Simulation summary

With r2SCAN+rVV10, we obtain for trigonal KNaP$_{2}$Zn$_{2}$ [P$\bar{3}$m1, No. 164] a ρ$_{calc}$ of 3.27 g/cm³, a ΔE vs. competing phases of -1 meV atom⁻¹ and an energy of cohesion of 2.64 eV per atom.

Calculations on rhombohedral Al$_{7}$As$_{8}$S$_{8}$TlZn$_{8}$ [R3m, No. 160] with r2SCANh yield a formation energy per atom of -0.8 eV per atom.

With DFT (r2SCAN), we obtain for the (10$\bar{1}$2) surface plane of hexagonal CsNbTe$_{2}$ [P6$_{3}$/mmc, No. 194] an E$_{vac}$ − E$_{F}$ of 2.6 eV.

Calculations on Bi6O8Se [P4/mmm] with r2SCAN+rVV10 yield a ρ$_{calc}$ of 8.59 g/cm³, a ΔE vs. competing phases of 88 meV atom⁻¹ and an energy of cohesion of 3.90 eV per atom.

Calculations on rhombohedral As$_{2}$Mg$_{2}$Sr$_{3}$Te$_{2}$ [R$\bar{3}$m, No. 166] with r2SCAN+rVV10 yield a ρ$_{calc}$ of 4.41 g/cm³, a ΔE vs. competing phases of 19 meV atom⁻¹ and an energy of cohesion of 3.82 eV per atom.

Calculations on Rb3Ga2AlTe6 [C2/c] with hybrid DFT (HSE06) yield a calculated energy band gap of 2.3 eV.

Calculations on a neutral Ti vacancy in Ca14Ti13H2O39 [Pm] with DFT (r2SCAN) yield a change in total supercell magnetisation on introducing a vacancy of 0.00 μ_B.

With r2SCAN+rVV10, we obtain for tetragonal GaO$_{6}$ScTe [P4$_{2}$nm, No. 102] a bulk elastic modulus of 205 GPa.

Calculations on hexagonal AsMg$_{3}$N [P6$_{3}$/mmc, No. 194] with DFT (r2SCAN) yield a bulk elastic modulus of 83 GPa.

Calculations on the (001) surface plane of monoclinic B$_{2}$O$_{6}$Pu [C2/c, No. 15] with HSE06, as a correction to r2SCAN+rVV10 yield an ionization energy (HSE06) of 8.96 eV and a HSE06 electron affinity of the most stable surface of 5.37 eV.

With hybrid DFT (HSE06), we obtain for ZnIn2Te4 [I-4] a calculated energy band gap of 1.7 eV. When ZnIn2Te4 (I-4) is measured, the band gap is 1.4 eV (indirect, photoconductivity).

With r2SCANh, we obtain for monoclinic C$_{15}$NSi$_{16}$ [Pm, No. 6] a volume of 10 Å^3/atom.

With DFT (r2SCAN), we obtain for orthorhombic Ag$_{5}$Hf$_{12}$Os$_{4}$Re$_{5}$ [Cmmm, No. 65] a formation energy per atom of -0.4 eV per atom.

Calculations on orthorhombic magnesium orthogermanate (Mg$_{2}$GeO$_{4}$) [Imma, No. 74] with DFT (r2SCAN) yield a volume of 10 Å^3/atom. As measured, Mg2GeO4 (Fd-3m) has a volume of 10.01 Å³/atom (diffraction).

Calculations on L21 HfPd$_{2}$Sn with DFT (r2SCAN) yield a total magnetic moment per atom of 0.0 μ_B/atom.

With DFT (r2SCAN), we obtain for triclinic CrN$_{33}$O$_{15}$TiZr$_{30}$ [P1, No. 1] a ΔE vs. competing phases of 40 meV atom⁻¹ and an energy of cohesion of 7.03 eV per atom.